Calculated properties

Pb4Sn3Se2Te5 (R3m) | N12 (remark: doubtful: the cell may not be fully relaxed) | calculated electronic band gap: 0.35 eV
MgAl2ZrO6 (P-3m1) | PBEsol | mean atomic volume: 10.6 Å3/atom
LaYO2Te (I4mm), -2.4% biaxial strain in the (001) plane, other dimensions held | r²SCANh | calculated minimum direct energy gap: 3.214 eV
MgZnSn2P4O16 (C2/m), -1.5% biaxial strain in the (001) plane | PBEsol | hole conductivity effective mass (directional harmonic mean): 1.865 m_0 | energy relative to the unstrained structure: 5.085 meV per atom | average of the two in-plane principal stresses (tension taken as positive): -4.378 GPa
Pd4Cu3Sn2 (C2/m) | OFR2 | mean density of states in a window of roughly ±0.2 eV centred on EF: 0.285 states/eV per atom
CaYZn2Ga4 (Amm2, No. 38) | PBEsol | E_f: -0.45 eV per atom
SnNb3Se6Te2 (P3m1, No. 156), under 4.5 GPa | LAK | calculated electronic band gap: 0.00 eV
SrHOBr (P63mc, No. 186), lattice fixed to that of SrHOCl | PBEsol (remark: doubtful) | hole conductivity effective mass (directional harmonic mean): 1.320 m_0
Ta2WGe2 (P4/mbm, No. 127), ε_biax = -3% in the (001) plane | mBEEF | mean density of states in a window of roughly ±0.2 eV centred on EF: 0.527 states/eV per atom
TiNbN (P4/nmm, No. 129), lattice fixed to that of ZrNbN | LDA | mean density of states in a window of roughly ±0.2 eV centred on EF: 0.567 states/eV per atom
NbPt2Se6 (C2/m, No. 12) | rev-vdW-DF2 | R(589 nm): 47.23 % | refractive index n (λ = 589 nm): 3.771 | extinction coefficient k at 589 nm: 2.413 | refractive index n (λ = 193 nm): 1.591 | extinction coefficient k at 193 nm: 1.774
NiMoF6 (R-3, No. 148), +2.4% [0001] uniaxial strain | LDA+U | magnetic moment: 0.00 Bohr magnetons per atom
GaB5P6 (P3m1, No. 156) | SevenNet-l3i5 (machine-learned potential) (remark: without LO-TO splitting) | ω_max(Γ): 795 cm-1
L12 Fe3Ga (Pm-3m, No. 221) | PBEsol | mean atomic volume: 11.6 Å3/atom [lab value: volume = 12.45 Å³/atom (diffraction)]
LiZrPdGa (P-43m, No. 215) | r2SCAN | E_f: -0.54 eV per atom
V2FeCo3 (C2, No. 5), ε_biax = +3% in the (001) plane | r2SCAN (remark: doubtful) | mean density of states in a window of roughly ±0.2 eV centred on EF: 0.962 states/eV per atom | spin polarization around the Fermi energy: -33.53 % | largest on-site spin moment: 2.563 Bohr magnetons